Computed values

When delafossite CuInO₂ (R-3m) ((0001) biaxial strain, ε = +2%) is calculated with DFT (PBE), the volume is 14.5 Å³ per atom. Measurements on unstrained CuInO2 (R-3m) find a volume of 13.60 Å³/atom (diffraction). We ran rSCAN on NbRuCN (P3m1) and found that its calculated band gap is 0.00 eV.